First-principles data

Sn4S2TeSe (space group Pm, no. 6), 6 GPa by PET-OMAD-S (machine-learned potential) => volume 23.2 Å³/atom
NiPtSe2 (space group P-3m1, no. 164) by DFT (PBE) => volume 17.3 Å³/atom
Hf2ZrTiO8 (space group P-42m, no. 111), -0.75% axial strain in the [100] direction by PET-OMAD-S (machine-learned potential) => volume 10.6 Å³/atom
RbYCdN2 (space group P222, no. 16), (100)-plane biaxial strain: -2.4% by PET-OMAD-S (machine-learned potential) => volume 22.9 Å³/atom
MgZn2O3 (space group P3m1, no. 156), (0001)-plane biaxial strain: -0.75% by rigid-ion Morse (force field) => volume 11.7 Å³/atom
Hf2ZrCN2 (space group C2, no. 5), (001)-plane biaxial strain: -2.4% by DFT (PBE) => volume 11.7 Å³/atom
ordered Ga0.5Al1.5O3 (space group R3, no. 146), (0001)-plane biaxial strain: +0.75% by MACE-MPA-0 (machine-learned potential) => volume 9.1 Å³/atom
fcc iron (space group Fm-3m, no. 225) by DFT (LDA) (remark: not the ground state; doubtful) => volume 9.7 Å³/atom; vs experiment: volume = 11.89 Å³/atom (diffraction)
Ca2RuMnO6 (space group P2_1/c, no. 14) by PBE+U => volume 11.6 Å³/atom
ε-titanium hydride by DFT (r2SCAN) => volume 7.1 Å³/atom; vs experiment: volume = 7.25 Å³/atom (diffraction)
PbSi5Ge6 (space group P3m1, no. 156), +2% axial strain in the [0001] direction by AM05 => volume 23.2 Å³/atom
W4GaAlC2 (space group P-6m2, no. 187) by DFT (PBE) => volume 13.4 Å³/atom